{"formula": "tetragonal ordered Zn0.5Hg0.5I2", "sg": "P-4m2", "xc": "LDA (VWN)", "calculated minimum direct band gap [eV]": 1.342}
{"formula": "orthorhombic Al1 As2 Ga2 Sb1", "sg": "Imm2", "case": "uniaxially strained by +2.25% along [100]", "xc": "WC", "calculated minimum direct band gap [eV]": 0.323}
{"formula": "beta-HGaO2", "xc": "DFT (LDA)", "calculated minimum direct band gap [eV]": 3.335, "experiment": "HGaO2 (Pnma): band gap = 4.9 eV (nanostructure, UV-vis absorption)"}
{"formula": "trigonal Cd1 Pb1 S2", "sg": "P3m1", "case": "external pressure of 2 GPa", "xc": "GLLB-SC", "calculated minimum direct band gap [eV]": 3.048}
{"formula": "hexagonal diamond (C)", "case": "+0.8% equibiaxial strain in (0001)", "xc": "GW (G₀W₀@PBE)", "calculated minimum direct band gap [eV]": 6.513, "experiment": "unstrained C (diamond, Fd-3m): smallest direct gap = 7.35 eV"}
{"formula": "trigonal Al3 Ga2 In1 N6", "sg": "P3m1", "case": "ε_biax = -2.4% in the (10-10) plane, all other strains zero", "xc": "DFT-PBE", "calculated minimum direct band gap [eV]": 1.396}
{"formula": "monoclinic ordered WS0.5Se1.5", "sg": "C2/m", "case": "+1% equibiaxial strain in (100)", "xc": "PBE+D3(BJ)", "calculated minimum direct band gap [eV]": 1.330}
{"formula": "monoclinic O5 Ta2", "sg": "C2/m", "case": "ε_biax = -1.5% in the (001) plane, all other strains zero", "xc": "HSE06@PBE", "calculated minimum direct band gap [eV]": 3.931, "experiment": "unstrained O5 Ta2 (Amm2): band gap = 4.0 eV (powder, diffuse reflectance)"}
{"formula": "stishovite (SiO2)", "sg": "P42/mnm", "case": "at 4 GPa", "xc": "DFT-PBE", "calculated minimum direct band gap [eV]": 5.633, "experiment": "SiO2 (P42/mnm) at ambient pressure: optical gap = 8.75 eV (single crystal, 290 K, optical absorption threshold)"}
{"formula": "monoclinic ordered Ge0.1875Si0.8125", "sg": "Pm", "case": "+0.75% equibiaxial strain in (001)", "xc": "PBE0@PBE", "calculated minimum direct band gap [eV]": 1.852}
{"formula": "S4 Sn1 Zr1", "case": "sheet, uniaxial ΔL/L0 = +1.6% along the in-plane direction orthogonal to a shortest lattice vector", "xc": "rev-vdW-DF2", "remark": "doubtful: the gap is so narrow that the bands may be crossed or inverted", "calculated minimum direct band gap [eV]": 0.688}
{"formula": "CdSnO2", "sg": "P4mm", "case": "at 2 GPa", "xc": "DFT (LDA)", "calculated minimum direct band gap [eV]": 0.959}